{"compound": "orthorhombic Fe3Co6InAl2", "space_group": "Immm", "system": "under biaxial strain of -1.2% in the (001) plane", "method": "DFT (PBEsol)", "volume [Å³ per atom]": 11.5}
{"compound": "orthorhombic SnGeSi2O8", "space_group": "Pmmm", "system": "+0.5% strain applied along the [010] axis", "method": "revPBE+D3(BJ)", "calculated smallest direct gap [eV]": 2.020}
{"compound": "tetragonal Cs2BaPbCl6", "space_group": "P4/mmm", "method": "DFT (PBE)", "hole mass (harmonic mean over directions) [m_e]": 0.399}
{"compound": "rhombohedral RbGeI3", "expt.": "RbGeI3 (Pm-3m): volume = 43.07 Å³/atom (diffraction)", "method": "DFT (PBEsol)", "volume [Å³ per atom]": 39.3}
{"compound": "Zn2ScAl3O8", "space_group": "R-3m", "method": "DFT (PBEsol)", "volume [Å³ per atom]": 10.0}
{"compound": "tetragonal ordered Sc0.5Al0.5N", "space_group": "P4/mmm", "method": "DFT (PBE)", "volume [Å³ per atom]": 10.2}
{"compound": "GeBiSbSe4", "space_group": "I-4m2", "method": "DFT (PBEsol)", "volume [Å³ per atom]": 26.0}
{"compound": "monoclinic NbPtS4", "space_group": "P2/m", "method": "PBE+D3(BJ)", "lowest optical phonon at the zone centre (negative if imaginary) [cm⁻¹]": -151.9}
{"compound": "orthorhombic ordered Ga0.25Al0.75As", "space_group": "Amm2", "system": "+3% strain applied along the [100] axis", "method": "DFT (PBEsol)", "volume [Å³ per atom]": 23.1}
{"compound": "tetragonal TiNbAl2", "space_group": "P4/mmm", "method": "r²SCAN+rVV10", "volume [Å³ per atom]": 16.3}
{"compound": "monoclinic ordered Mg0.5Zn0.5O", "space_group": "Cm", "system": "under biaxial strain of +2% in the (010) plane", "method": "DFT (PBEsol)", "volume [Å³ per atom]": 12.1}
{"compound": "trigonal ordered CdS0.5Se0.5", "space_group": "P3m1", "system": "under biaxial strain of +0.8% in the (10-10) plane", "method": "Stillinger-Weber (force field)", "energy relative to the unstrained cell [meV/atom]": 1.243, "mean in-plane stress, positive in tension [GPa]": 0.926}
{"compound": "rhombohedral Tl3AsS3", "space_group": "R3m", "system": "+6.75% shear deformation between [0001] and [11-20]", "method": "DFT (PBEsol)", "calculated smallest direct gap [eV]": 0.693}
{"compound": "tetragonal SbAl2NP2", "space_group": "I-4m2", "method": "PET-OMAD-S (machine-learned potential)", "volume [Å³ per atom]": 18.1}
{"compound": "TiNiGeSi", "space_group": "Pmn21", "system": "+4.5% shear strain between [001] and [100]", "method": "PET-OMAD-S (machine-learned potential)", "energy relative to the unstrained cell [meV/atom]": 3.345, "shear stress [GPa]": 1.888}
{"compound": "cubic ZrO2", "expt.": "band gap = 5.8 eV (cubic fluorite, indirect)", "method": "HSE06@PBE", "calculated band gap [eV]": 5.41}